DFT results

Formula & Space group & Case & Theory & Remark & Result & experiment \\
\hline
Hf$_6$C & #162 & - & DFT (LDA) & - & bulk modulus 133 GPa & - \\
FeGe & Pnma & - & DFT-r2SCAN & - & volume 13.8 Å³/atom & FeGe (P213): volume = 12.89 Å³/atom (diffraction) \\
ordered Mg$_{0.5}$Cd$_{0.5}$SiAs$_2$ & #82 & - & the study of doping limits (r2SCAN, against HSE06's band edges) & - & n-type doping limit below the conduction-band bottom 0.30 eV; p-type doping limit above the valence-band top -0.02 eV & - \\
TlCo$_3$S$_3$ & #148 & nonmagnetic calculation & DFT-r2SCAN & - & density 6.13 g/cm³; cohesive energy 3.89 eV/atom; states at Fermi level 0.666 per eV per atom & - \\
BaRuGa3 (210) & Pm-3m & - & DFT-r2SCAN & - & surface energy 1.07 J/m2 & - \\
BiTaO4 & Pnna & Ti on Bi's site & the study of a defect (r2SCAN, against HSE06's band edges) & - & defect's formation energy in mid-gap, under the growth that favours it 1.42 eV & - \\
MgGeP$_2$ (magnesium germanium diphosphide) & #122 & - & r2SCAN for the defects, against the other code's G0W0 band edges & - & p-type doping limit above G0W0's valence-band top 0.77 eV; n-type doping limit below G0W0's conduction-band bottom 0.01 eV & - \\
LaCuTeSe (11$\bar{1}$) & #14 & - & r2SCAN+rVV10 & - & surface energy 0.60 J/m2 & - \\
AgGe$_3$Te$_4$ & #6 & - & r2SCAN+rVV10 & - & volume 25.8 Å³/atom & - \\
K$_3$BaNb$_4$O$_{12}$ & #229 & - & DFT-r2SCAN & - & volume 13.0 Å³/atom & - \\
Mo$_2$SbS$_2$ & #11 & - & DFT-r2SCAN & - & magnetic moment 0.00 μB/atom & - \\
rock-salt europium(II) telluride & - & - & r2SCAN+rVV10 & - & elongation of the equilibrium shape 1; flatness of the equilibrium shape 1; share of the equilibrium shape on its main form of face 100 %; mean surface energy of the equilibrium shape 0.501 J/m²; formation energy of a 5 nm particle -1.813 eV per atom; sphericity of the equilibrium shape 0.81 & - \\
NaSn$_3$Se$_6$ & #12 & - & DFT-r2SCAN & - & computed band gap 0.00 eV & - \\
Ag2HgGeSeS3 & Cm & (010) surface & DFT-r2SCAN & on (010), next to Ag, Hg and S & energy of H2's fragments side by side in r2SCAN 0.10 eV & - \\
Sc$_6$GeTe$_5$ & #12 & - & r2SCAN+rVV10 & - & volume 24.6 Å³/atom & - \\
Gd$_3$Pd$_5$ & #63 & - & DFT-r2SCAN & - & formation energy -0.87 eV/atom & - \\